Calculated properties

With DFT (PBEsol), we obtain for Fe1 Ni1 Pt2 (P4/mmm) a cell volume per atom of 13.2 Å³ per atom.
With r²SCAN+SOC, we obtain for L10 iron platinum (P4/mmm) (+1.5% shear strain between [110] and [001]) a magnetic moment of 1.76 μ_B/atom. When unstrained FePt (P4/mmm) is measured, the net moment is 1.7 μB/atom.
Calculations on Hg1 Li2 S2 Se2 Si1 (Fmm2) with HSE06 hybrid DFT (remark: doubtful) yield a hole eff. mass (directional harmonic avg.) of 0.958 m_e.
Calculations on Nb1 Pd6 Ta1 (P6̄m2) (+1% biaxial strain in the (11-20) plane) with PET-MAD-S 1.6 (machine-learned potential) yield an E(ε) − E(0) of 3.075 meV per atom and a mean biaxial stress (tension positive) of 3.157 GPa.
With DFT-LDA, we obtain for B2 iron monosilicide (+1% biaxial strain in the (111) plane) a cell volume per atom of 10.1 Å³ per atom.
With HSE06+D3(BJ), we obtain for NbTiMoS6 (P3m1) (-1% biaxial strain in the (0001) plane) a cell volume per atom of 17.1 Å³ per atom.
Calculations on Nb3 Pt1 V5 (Imm2) with DFT (PBEsol) yield an electronic density of states near the Fermi level (within about 0.2 eV) of 0.967 states/eV per atom.
Calculations on sulfur dioxide (Aea2) (at 0.5 GPa) with r²SCAN+D3(BJ) yield a hole eff. mass (directional harmonic avg.) of 1.760 m_e.
With DFT (PBEsol), we obtain for Ge1 O8 Sn3 (C222) a conduction-band effective mass of 0.22 m_e.
With DFT (PBEsol), we obtain for MgHg2S3 (Cc) a calculated bandgap energy of 0.61 eV.
With DFT-LDA, we obtain for CrSCl (Pmmn) (-1% biaxial strain in the (001) plane) a highest spin moment of any atom of 2.700 μB, a magnetocrystalline anisotropy per atom (positive favours an easy axis over an easy plane) of -0.019 meV per atom, a K_MCA (> 0 for an easy axis) of -0.152 MJ/m³ and an orbital part of the moment on the most strongly magnetic element of -0.028 μB.
With HSE06 hybrid DFT, we obtain for Hg2 Pb1 S6 Zn3 (P1) a cell volume per atom of 24.0 Å³ per atom.
Calculations on LaLu2TaO7 (Cmcm) with HSE06+BSE (remark: doubtful) yield a lowest direct exciton binding energy of 0.823 eV, a lowest bright exciton energy of 4.625 eV and a n at 589 nm including e–h interaction of 2.092.
With TASK, we obtain for Cu3 Pt1 (Pmm2) (-3% uniaxial strain along [010], other dimensions held) a R(589 nm) of 61.41 %, a refractive index at a wavelength of 589 nm of 2.540, an extinction coefficient k at 589 nm of 3.714, a refractive index at a wavelength of 193 nm of 1.428 and an extinction coefficient k at 193 nm of 1.673.
With r2SCAN meta-GGA, we obtain for In1 Nb7 (Cmmm) (at 3 GPa) an electronic density of states near the Fermi level (within about 0.2 eV) of 0.757 states/eV per atom.
Calculations on La3 O1 (R3̄c) with DFT (PBEsol) yield a formation energy of -1.39 eV atom⁻¹.
Calculations on Al1 C2 Nb4 (R3̄m) with PET-MAD-S 1.6 (machine-learned potential) yield a lowest optical phonon frequency at Γ (imaginary shown as negative) of 61.34 cm-1.
With r2SCAN meta-GGA, we obtain for KLaFeCl6 (P312) a cell volume per atom of 30.6 Å³ per atom.
With CAM-B3LYP, we obtain for Gd2 S2 Te1 (P3̄m1) (on the lattice of Ac2S2Te) a calculated bandgap energy of 4.79 eV.
With DFT (PBEsol), we obtain for Bi1 O3 V1 (R3c) a cell volume per atom of 11.9 Å³ per atom.
With MS-PBEl, we obtain for Co1 Ga4 Sc5 (P4/mmm) (-1% biaxial strain in the (001) plane) an electronic density of states near the Fermi level (within about 0.2 eV) of 0.386 states/eV per atom, a spin polarization ratio near the Fermi energy of 15.11 % and a highest spin moment of any atom of 1.290 μB.
With HSE06 hybrid DFT, we obtain for Re1 V1 (Imma) a polycrystalline transverse sound velocity of 3.407 km/s and a Θ_D (elastic) of 472.5 K.
With TPSS, we obtain for Co1 Ge1 Pt3 Si3 (Pm) (-2.4% biaxial strain in the (010) plane, other dimensions held) an electronic density of states near the Fermi level (within about 0.2 eV) of 0.259 states/eV per atom.
Calculations on indium disilicate (P2₁/m) (+0.75% uniaxial strain along [100]) with r2SCAN meta-GGA yield a distance from In to its farthest first-shell neighbor of 2.516 Å and a mean ε_trans of -0.269 %.